DFT results

silver metagermanate (P212121, No. 19), neutral oxygen-site vacancy, O-rich by r²SCAN → formation enthalpy 2.1 eV
calcium polonide (Fm-3m, No. 225), (100) surface plane by r²SCAN → surface energy γ 0.3 J/m2
GeNbTe6 (C2/m, No. 12) by r2SCAN+D4 → cell volume per atom 30 A^3/atom
Zr3GeO8 (I-42m, No. 121) by PBEsol → E_form -3.1 eV/atom
rhombohedral antimony telluride by r2SCAN+rVV10 → crystal density 6.33 g cm⁻³, signed distance to the hull of all other phases (positive above) -36 meV/atom, E_coh 2.75 eV/atom [experiment: density 6.44 g/cm³ (298 K), cohesive energy 2.53 eV per atom (heats of formation)]
phenakite-type Be2GeO4 by r²SCAN → crystal density 3.89 g cm⁻³, signed distance to the hull of all other phases (positive above) -14 meV/atom, E_coh 5.76 eV/atom [experiment: density 3.868 g/cm³ (R-3)]
Sr2PdTl3 (Cm, No. 8) by r²SCAN → bulk modulus B 43 GPa
Y2MgNi2 (Cmmm, No. 65) by r²SCAN → shear elastic modulus 29 GPa, Young modulus 75 GPa
sodium zirconate (C2/c, No. 15) by the study of doping limits (r2SCAN, against HSE06's band edges) → n-type doping limit below the conduction band minimum 0.38 eV
ScHf5N6 (C2/m, No. 12), dilute Cl impurity by r²SCAN → N-site substitutional solution enthalpy of Cl 1.54 eV, N-site substitutional solution enthalpy of Cl at solute saturation 4.42 eV, volume change per Cl atom substituting for N 11.2 Å3
ScCuGe (Pnma, No. 62) by r²SCAN → bulk modulus B 114 GPa
CdBe4Te5 (I-4m2, No. 119), (101) surface plane by r²SCAN (remark: may be polar) → surface energy γ 0.4 J/m2
HoRh4Si2 (Pnma, No. 62) by r²SCAN → cell volume per atom 15 A^3/atom
rhombohedral bismuth telluride by vdW-DF-cx → total magnetic moment per atom 0.0 Bohr magnetons per atom
ordered Cd0.5Zn0.5SnAs2 (I-4, No. 82), ion: Zn, by: interstitial, directions: 1 by a search for hops corrected in HSE06 (with a learned potential, which alone relaxed some or all structures) (remark: here with no correction for the supercell's size) → zinc interstitial migration energy along the most favorable pathway (HSE06) 0.58 eV
Ti4CuGa5 (P4/m) by r²SCAN → crystal density 6.65 g cm⁻³, signed distance to the hull of all other phases (positive above) 25 meV/atom, E_coh 4.13 eV/atom, electronic DOS g(EF) 0.59 per eV per atom
boron monoselenide (C2/m, No. 12) by HSE06+D3 → cell volume per atom 16 A^3/atom
AgCuInGaTe4 (I-4, No. 82) by derived from HSE06, and from the study of doping limits (r2SCAN+rVV10, against HSE06's band edges) → width of the Fermi-level window between the doping limits 0.80 eV
rubidium hexaboride (Pm-3m, No. 221) by r²SCAN → shear elastic modulus 119 GPa, Young modulus 277 GPa
VMnFe4Si2 (R-3m, No. 166) by r²SCAN → maximum local magnetic moment 3.00 μ_B, magnetization 0.54 T, magnitude of the spin polarization at the Fermi level 100 %, energy gain of the FM state over the most stable alternative spin configuration 7 meV per magnetic atom
MgV8O20 (Pm, No. 6) by r2SCAN+rVV10 → exfoliation energy per unit area 28.8 meV Å⁻², exfoliation energy without dispersion correction 12.68 meV Å⁻²
lead oxalate (C2/c, No. 15) by DD-RSH-CAM with spin-orbit coupling → computed E_gap 5.8 eV
molybdenum digermanide (Pnma, No. 62) by RPBE (remark: on (102)) → Cdl (RPBE) 15.4 μF/cm², potential of zero charge (RPBE) -0.43 V
InGaS3 (Cmc21, No. 36) by HSE06 → computed E_gap 2.8 eV [experiment: InGaS3 (P61): band gap 2.73 eV (imaging spectroscopic ellipsometry)]
CaIr4Zn8 (I4/mmm) by r²SCAN → shear elastic modulus 61 GPa, Young modulus 158 GPa
SnS (Pmn21) by r2SCAN+rVV10 → computed min. direct gap 0.94 eV [experiment: SnS (alpha-SnS, orthorhombic Pnma): smallest direct gap 1.3 eV (single crystal, 300 K, spectroscopic ellipsometry)]
calcium scandate (Fd-3m, No. 227), (100) surface plane by band alignment in G0W0 (on r2SCAN's bands) → G₀W₀ ionization energy (IE) of the lowest-energy facet 6.89 eV, G0W0 electron affinity 0.31 eV
magnesium hafnate (R-3, No. 148), (0001) surface plane, against: TiO2 by band alignment (HSE06, as a correction to r2SCAN+rVV10) (remark: about 1.5 eV more on a face of like energy) → HSE06 valence band offset Ev(rutile TiO2) − Ev(material) -1.61 eV, HSE06 minimum band offset relative to rutile TiO2 -1.61 eV
Zr3Zn3O (Fd-3m, No. 227) by r²SCAN → maximum local magnetic moment 0.04 μ_B, magnetization 0.03 T, magnitude of the spin polarization at the Fermi level 9 %
ordered MgSe0.2S0.8 (I4/mmm, No. 139), (001) surface plane by r2SCAN+rVV10 → surface energy γ 0.5 J/m2
β-MoNi4, (121) surface plane, no spin by r²SCAN → surface energy γ 2.5 J/m2
Mg2Rh3In (Cmmm, No. 65) by r²SCAN → crystal density 8.52 g cm⁻³, signed distance to the hull of all other phases (positive above) 9 meV/atom, E_coh 4.24 eV/atom, electronic DOS g(EF) 0.38 per eV per atom